Computed values

compound; symmetry; case; method; result; experimental value
Rh2CoAgAl4; R-3m, no. 166; -; r²SCAN; "crystal density 7.406 g/cc; mean NN distance 2.494 Å; lattice parameter a 4.221 Å; lattice parameter c 20.95 Å; mean Ag-site bond distance (CN = 14) 2.817 Å"; -
C16H4F6P2Te2; P-1, no. 2; -; HSE06+D3; "crystal density 2.513 g/cc; mean NN distance 1.361 Å; lattice parameter a 4.141 Å; cell length b 6.278 Å; lattice parameter c 16.28 Å; mean Te-site bond distance (CN = 2) 2.061 Å"; -
Mo3Rh2Ni; P-6m2; -; r²SCAN; "crystal density 10.84 g/cc; mean NN distance 2.672 Å; lattice parameter a 2.735 Å; lattice parameter c 13.06 Å; mean Rh-site bond distance (CN = 12) 2.730 Å"; -
Cu2GeSSe2; Cmc21, no. 36; -; r²SCAN; "crystal density 5.288 g/cc; mean NN distance 2.300 Å; lattice parameter a 11.58 Å; cell length b 6.660 Å; lattice parameter c 6.348 Å; mean Cu-site bond distance (CN = 4) 2.377 Å"; -
Hg3BeS2Se2; Cmm2, no. 35; -; r²SCAN; "crystal density 7.128 g/cc; mean NN distance 2.335 Å; lattice parameter a 8.127 Å; cell length b 8.268 Å; lattice parameter c 5.775 Å; mean Be-site bond distance (CN = 4) 2.207 Å"; -
Ir2Ag3; R-3m, no. 166; -; r²SCAN; "crystal density 14.89 g/cc; mean NN distance 2.760 Å; lattice parameter a 2.760 Å; lattice parameter c 35.90 Å; mean Ir-site bond distance (CN = 12) 2.814 Å"; -
MoGe2; P6222; -; r²SCAN; "crystal density 8.881 g/cc; mean NN distance 2.647 Å; lattice parameter a 4.806 Å; lattice parameter c 6.765 Å; mean Mo-site bond distance (CN = 10) 2.724 Å"; MoGe2 (β, MoSi2 type, I4/mmm): density 8.91 g/cm³ (X-ray)
Ag2CuBi3; P3m1; -; r²SCAN; "crystal density 10.26 g/cc; mean NN distance 2.869 Å; lattice parameter a 3.424 Å; lattice parameter c 14.45 Å; mean first-shell distance ⟨R⟩ for the Bi site 3.321 Å"; -
SrY2S3; P-3m1, no. 164; P3m1 ordering, 33% unlike pairs; r²SCAN; "crystal density 4.381 g/cc; mean NN distance 2.808 Å; lattice parameter a 3.992 Å; lattice parameter c 19.86 Å"; -
Pb2ZnO3; P-3m1; -; GGA-PBEsol; "crystal density 10.04 g/cc; mean NN distance 2.394 Å; lattice parameter a 3.417 Å; lattice parameter c 8.635 Å; mean Pb-site bond distance (CN = 6) 2.556 Å"; -
ZrTaMo4; Cmmm, no. 65; -; r²SCAN; "crystal density 10.73 g/cc; mean NN distance 2.754 Å; lattice parameter a 4.540 Å; cell length b 9.859 Å; lattice parameter c 4.538 Å; mean Zr-site bond distance (CN = 8) 2.852 Å"; -
clinocervantite (SbO2); -; -; GGA-PBEsol; "crystal density 6.669 g/cc; mean NN distance 2.008 Å; lattice parameter a 12.05 Å; cell length b 4.875 Å; lattice parameter c 5.396 Å; angle between the a and c axes of the conventional cell 104.9 deg"; "a = 12.061, b = 4.836, c = 5.383 Å (single crystal, single-crystal X-ray diffraction, on the paper's own axes); SbO2 (cervantite, Pna21): density 6.64 g/cm³ (synthetic)"
LaRu4Sb12; Im-3; +0.75% uniaxial strain along [001]; r²SCAN; "crystal density 8.145 g/cc; mean NN distance 2.681 Å; shortest La–X distance (X in the first shell) 3.504 Å; distance from lanthanum to the furthest atom in its first coordination sphere 3.536 Å; average Poisson strain -0.147 %"; -
Na9NTe3; Pm-3m, no. 221; -; GGA-PBEsol; "crystal density 3.036 g/cc; mean NN distance 2.750 Å; lattice parameter a 6.912 Å; mean first-shell distance ⟨R⟩ for the Na site 3.119 Å"; -
HgCd6Te7; I-4m2, no. 119; -; r²SCAN; "crystal density 5.931 g/cc; mean NN distance 2.842 Å; lattice parameter a 4.644 Å; lattice parameter c 45.91 Å; mean Cd-site bond distance (CN = 4) 2.842 Å"; -
TiReSe4; P-3m1, no. 164; -; rev-vdW-DF2; "crystal density 7.159 g/cc; mean NN distance 2.544 Å; lattice parameter a 3.438 Å; lattice parameter c 24.93 Å; mean Se-site bond distance (CN = 3) 2.547 Å"; -